First-principles data

HfRuCoGa [#216]
functional: GGA-PBEsol
N(E) within ~0.2 eV of EF: 0.127 states/eV per atom
shear modulus (VRH average): 98.96 GPa
E_VRH: 256.3 GPa
single-crystal elastic constant C11: 334.2 GPa
single-crystal elastic constant C12: 145.2 GPa
single-crystal elastic constant C44: 102.0 GPa

CrB-type YCo [Cmcm]
functional: GGA-PBEsol
cell volume per atom: 19.6 Å³ per atom

Ti3Cu2 [#139], at 4 GPa
functional: MACE-MPA-0 (machine-learned potential)
softest optical mode frequency at q = 0 (negative if unstable): 144.7 cm^-1

RbTaO3 [#221]
functional: HSE
calculated direct band gap: 3.828 eV

TaSi2 [Cmcm], on the lattice of HfSi2
functional: r²SCAN
calculated band gap Eg: 0.00 eV
experimental value: unstrained TaSi2 (P6422): band gap = 0 eV (a metal, no gap)

AuSn [#187], on the lattice of AuAl
functional: N12
remark: doubtful
avg. Fermi velocity vF: 10.23 10⁵ m/s

Sr4ZnCd [#65]
functional: GGA-PBEsol
N(E) within ~0.4 eV of EF: 0.865 states/eV per atom
shear modulus (VRH average): 13.88 GPa
E_VRH: 33.79 GPa
highest Γ-point phonon frequency of the simulation cell: 122.4 cm^-1
νH: 0.217
polycrystalline longitudinal sound velocity: 3.111 km s⁻¹

SnGeBi2Te5 [#160], +2.4% uniaxial strain along [1-100], other dimensions held
functional: r2SCAN+rVV10
⟨dNN⟩: 3.011 Å
shortest Sn–neighbor distance in the first coordination shell: 2.971 Å
d_max from Sn to its first coordination shell: 2.993 Å

Mg3Hg2Se5 [#160], on the lattice of Cd3Hg2Se5
functional: GW (G0W0@r2SCAN)
calculated band gap Eg: 1.21 eV

Nb3Bi [Pm-3n]
functional: PBEsol+DMFT
long-time d-shell moment in the paramagnet (maximum over sites): 0.000 μ_B
max. d-shell μ_inst: 1.744 μ_B
quasiparticle mass enhancement factor m*/mb: 1.111

In5Al3P5As3 [#156]
functional: GGA-PBEsol
calculated direct band gap: 0.653 eV

Se5S3 [#1], at 6 GPa
functional: HSE06+D3
cell volume per atom: 22.1 Å³ per atom

Mo2GaC MAX phase [P63/mmc]
functional: MS1
cell volume per atom: 13.2 Å³ per atom

PdPtGeSi [Pmc21]
functional: r²SCAN
calculated band gap Eg: 0.00 eV

Mn3VSe8 [#164]
functional: PBEsol+DMFT
long-time d-shell moment in the paramagnet (maximum over sites): 3.116 μ_B
max. d-shell μ_inst: 3.360 μ_B

Cs2K2BeAs2 [#166]
functional: PET-MAD-S 1.6 (machine-learned potential)
remark: without LO-TO splitting
highest-frequency Γ mode without LO–TO splitting: 792 cm^-1